{"compound": "BCoFe", "space_group": "Amm2", "system": "+1.5% [100] uniaxial strain", "method": "PBE", "mean atomic volume [Å³/atom]": 9}
{"compound": "GeO₈Si₂Zr", "space_group": "C2/m", "method": "r2SCAN", "mean atomic volume [Å³/atom]": 9}
{"compound": "BLaMg₂", "space_group": "P6₂22", "method": "PBE", "mean atomic volume [Å³/atom]": 22}
{"compound": "B2 AuMg", "space_group": "Pm-3m", "system": "+2.4% [001] uniaxial strain", "lab value": "unstrained AuMg (Pm-3m): volume = 17.31 Å³/atom (diffraction)", "method": "PBE", "mean atomic volume [Å³/atom]": 18}